With r2SCAN+D3(BJ), we obtain for monoclinic GaAuSSe [#8] (-1% equibiaxial strain in (001)) a volume of 22.2 Å³/atom.

Calculations on monoclinic Ta$_{3}$Ge$_{2}$Si$_{4}$ [#5] (+2% uniaxial deformation along [100]) with PBE yield a volume of 15.4 Å³/atom.

Calculations on tetragonal indium(II) selenide [#140] with MACE-MPA-0 (machine-learned potential) yield a volume of 29.3 Å³/atom.

Calculations on tetragonal InSc$_{2}$YN$_{4}$ [#139] with optB88-vdW yield a volume of 12.9 Å³/atom.

With r2SCAN, we obtain for V4CN3 [Pm-3m] a volume of 8.7 Å³/atom.

As measured, Mg2YbSb2 (P-3m1) has a volume of 28.24 Å³/atom (diffraction). Calculations on Mg2YbSb2 [P-3m1, trigonal] with r2SCAN yield a volume of 28.0 Å³/atom.

Calculations on CsRbSr2I6 [P4/mmm] (at 2 GPa) with SevenNet-l3i5 (machine-learned potential) yield a volume of 48.0 Å³/atom.

In the lab, TaN (P6/mmm) shows a volume of 11.31 Å³/atom (diffraction). Calculations on tetragonal tantalum(III) nitride [#109] with r2SCAN yield a volume of 10.8 Å³/atom.

As measured, LaScO3 (Pnma) at ambient pressure has a volume of 13.31 Å³/atom (diffraction). With PBEsol, we obtain for rhombohedral lanthanum scandium oxide [#167] (at 3 GPa) a volume of 12.8 Å³/atom.

Measurements on CuAlO2 (R-3m) find a volume of 10.04 Å³/atom (diffraction). With MACE-MPA-0 (machine-learned potential), we obtain for tetragonal copper aluminum dioxide [#99] a volume of 11.6 Å³/atom.

As measured, BiVO4 (Pbcn) has a volume of 13.51 Å³/atom (diffraction). With PBE, we obtain for tetragonal bismuth vanadium tetraoxide [#115] a volume of 12.4 Å³/atom.

Calculations on orthorhombic In$_{3}$P$_{2}$Sb [#22] with PBE yield a volume of 29.6 Å³/atom.

Calculations on monoclinic NbTaY$_{2}$O$_{8}$ [#3] (at 8 GPa) with PET-OMAD-S (machine-learned potential) yield a volume of 11.5 Å³/atom.

With PBEsol, we obtain for trigonal ZrSiC$_{2}$ [#156] (-0.8% equibiaxial strain in (0001)) a volume of 13.0 Å³/atom.

With r2SCAN, we obtain for Hf3ZrO8 [Cmmm] (at 5 GPa) a volume of 10.5 Å³/atom.

With PBEsol, we obtain for tetragonal Ni$_{6}$PtFe [#123] (-3% equibiaxial strain in (001)) a volume of 10.8 Å³/atom.

With PBEsol, we obtain for ScIn2GaO6 [R3] (+1.5% biaxial strain in the (10-10) plane) a volume of 11.9 Å³/atom.

Calculations on 1T-hafnium(IV) selenide (-0.8% uniaxial deformation along [11-20]) with LDA yield a volume of 23.1 Å³/atom.

In the lab, SiO2 (P6222) shows a volume of 13.23 Å³/atom (diffraction). Calculations on hexagonal silicon(IV) oxide [#180] with r2SCAN+D3(BJ) yield a volume of 13.6 Å³/atom.

Calculations on monoclinic ZnInSiN$_{3}$ [#9] (-1.2% equibiaxial strain in (001)) with MACE-MPA-0 (machine-learned potential) yield a volume of 12.0 Å³/atom.

Calculations on Hf2AlN3 [Immm] (at 12 GPa) with r2SCAN yield a volume of 10.2 Å³/atom.

Experiment gives LiCaAlF6 (P-31c) a volume of 11.63 Å³/atom (diffraction). Calculations on colquiriite lithium calcium aluminium fluoride with PET-OMAD-S (machine-learned potential) yield a volume of 11.6 Å³/atom.

With PET-OMat-S (machine-learned potential), we obtain for tetragonal Cd$_{2}$Cs$_{2}$Cl$_{3}$I$_{3}$ [#115] a volume of 37.5 Å³/atom.

With PET-MAD-S 1.6 (machine-learned potential), we obtain for orthorhombic TiVSi$_{2}$ [#47] a volume of 13.6 Å³/atom.

Calculations on orthorhombic GaInAsSb [#25] (-0.75% equibiaxial strain in (001)) with PET-OMAD-S (machine-learned potential) yield a volume of 28.2 Å³/atom.

Calculations on trigonal TeSe [#154] (+1.6% equibiaxial strain in (0001)) with r2SCAN+rVV10 yield a volume of 31.0 Å³/atom.

In the lab, unstrained ZnS (4-layer polytype, P63mc) shows a volume of 19.81 Å³/atom (diffraction). Calculations on 4H-zinc monosulfide (-1.5% equibiaxial strain in (0001)) with Stillinger-Weber (force field) yield a volume of 19.5 Å³/atom.

With MACE-MPA-0 (machine-learned potential), we obtain for orthorhombic Nb$_{2}$CSi [#59] a volume of 14.0 Å³/atom.

With MACE-MPA-0 (machine-learned potential), we obtain for 211 MAX phase AlTi$_{2}$C a volume of 13.8 Å³/atom.

With EAM (force field), we obtain for TaMo [Cmmm] a volume of 16.6 Å³/atom.

Calculations on orthorhombic MoWO$_{4}$ [#65] (+0.75% uniaxial deformation along [010]) with PBE yield a volume of 11.2 Å³/atom.

Calculations on hexagonal TlNi$_{2}$Fe$_{6}$Lu$_{3}$ [#194] with PBE yield a volume of 15.7 Å³/atom.